Calculated properties

compound & symmetry & theory & computed E$_{g}$^dir [eV] & lab value \\
\hline
hexagonal Ga$_{2}$TeSe & P6$_{3}$mc, no. 186 & HSE06@PBE & 1.070 & GaTe0.5Se0.5 (alloy, monoclinic, C2/m): band gap 1.8 eV (nanostructure, photoluminescence) \\